First-principles data

compound	space group	case	functional	remark	result	experimental value
AlTe	R-3m	-	r²SCAN+D3(BJ)	-	mass density 4.097 g/cm3; ⟨d_NN⟩ 2.608 Å; cell length a 4.091 Å; lattice parameter c 25.93 Å; average distance from the Al site to its 4 nearest neighbors 2.641 Å	-
ordered GeS1.5Se0.5	Cm	-	HSE06+D3(BJ)	-	directionally averaged hole effective mass (harmonic mean) 1.438 m_e	-
W3Ta2C5	P-6m2	-	GGA-PBEsol	-	C33 902.1 GPa; C44 216.8 GPa; ν_H 0.239; polycrystalline P-wave velocity 6.660 km s⁻¹; polycrystalline shear wave velocity 3.901 km s⁻¹; elastic-constant Debye temperature T_D 585.1 K	-
HfTiNbGa	P4mm	-	r²SCAN	-	volume 17.9 Å3/atom	-
SnFBr	P4/nmm	-	DFT-LDA	-	calculated band gap E_g 1.79 eV	-
SnCdS2	P3m1	on the lattice of SnHgS2	PET-MAD-S 1.6 (machine-learned potential)	without LO-TO splitting	highest Γ-point phonon frequency 347 1/cm	-
2H-MoTe2	-	(0001) in-plane biaxial strain of -1%	DD-PBE0	-	calculated direct gap E_g,dir 1.330 eV	MoTe2 (P63/mmc): smallest direct gap 1.06 eV (roughly, as the A exciton's energy, at an unstated temperature, by spectroscopic ellipsometry, on exfoliated multilayer flakes)
ScInS2	P63/mmc	-	mBEEF	-	average electron effective mass 0.45 m_e	-